Simulation summary

[r2SCAN+rVV10] K2TaCl7 in C2/c, No. 15: D_calc = 2.90 g/cm³, formation energy with respect to competing phases = 44 meV atom⁻¹, cohesive energy per atom = 3.84 eV atom⁻¹
[r²SCAN] EuTaO2N in P4/mbm, No. 127 (remark: the magnetic order is undecided): maximum local moment m_max = 6.60 μB, saturation magnetisation μ_0M_s = 0.00 T, magnitude of the spin polarization at the Fermi level = 0.0 %, energy by which FM order is favored over the best competing order = -1 meV per magnetic atom
[PET-OMat, by classical dynamics] KFe4O7 in P312, No. 149, element: K, temperature: 800, vacancies: 2 (remark: an upper limit): log₁₀ Dtr of K (or upper bound) at 800 K for a vacancy fraction of 2% on its sublattice (universal-potential MD) = -7.09 cm²/s
[r2SCAN+U] KMn2O3 in Cmc2_1, No. 36: net magnetization = 1.5 Bohr magnetons per atom
[r²SCAN] TaMnCo4Al2 in R-3m, No. 166: formation energy per atom = -0.4 eV atom⁻¹
[r2SCAN+rVV10] NaAcTc2O6 in R32, No. 155: formation energy per atom = -2.3 eV atom⁻¹
[r2SCAN+U] Li2CrReO6 in R3, No. 146: D_calc = 6.02 g/cm³, formation energy with respect to competing phases = 77 meV atom⁻¹
[GGA-PBE] VN in P6_3/mmc, No. 194: net magnetization = 0.0 Bohr magnetons per atom
[r2SCAN+U+rVV10] Co2TiO4 in Imma, No. 74: maximum local moment m_max = 2.57 μB, saturation magnetisation μ_0M_s = 0.00 T, energy by which FM order is favored over the best competing order = -19 meV per magnetic atom [experimental value: Co2TiO4 (alloy, Fd-3m): ordered moment 2.11 μB (for Co, 1.6 K, neutron powder diffraction)]
[r²SCAN] BaSeO4 in Cmcm, No. 63: calculated bandgap = 4.8 eV
[r²SCAN] Mn2Co3NiGe2 in I-42d, No. 122: D_calc = 8.66 g/cm³, cohesive energy per atom = 4.43 eV atom⁻¹, electronic DOS g(EF) = 0.203 per eV per atom
[HSE] Na2H2F3(HF2) in Amm2: calculated direct band gap = 9.14 eV, formation energy with respect to competing phases = 18 meV atom⁻¹
[r2SCAN+U, with Eu²⁺ and U = 5 eV] EuTa2O6 in Pnma: lowest-lying empty 4f level position calculated with r2SCAN + Hubbard U = 13.6 eV, highest filled 4f level in r2SCAN+U = 2.8 eV
[r2SCAN, contact part] Fe2Mo3O12 in Pm, No. 6, element: Fe: Fe contact hyperfine field Bc = 27.9 T
[G0W0@r2SCAN, before the exciton] Li3PS4 in I-42m, No. 121: calculated Eg (G0W0, no excitonic correction) = 5.06 eV
[r2SCAN+rVV10] Cs2BaS2 in R-3m, No. 166: calculated monolayer Eg,dir − Eg = 0.00 eV, monolayer ionization potential = 1.94 eV, ΔE_vac across an isolated layer = 0.00 eV, calculated band gap shift of the free-standing single layer relative to the bulk = -0.99 eV, 2D magnetization M2D of a freestanding layer = 0 μB per nm²